## CsCl-type rubidium iodide, +2% equibiaxial strain in (001)
r²SCAN results
volume: 44.9 Å³ per atom
measured: unstrained RbI (Fm-3m): volume 49.47 Å³/atom (diffraction)

## Au5Ga (R32, rhombohedral), -1% equibiaxial strain in (11-20)
GGA-PBEsol results
volume: 16.8 Å³ per atom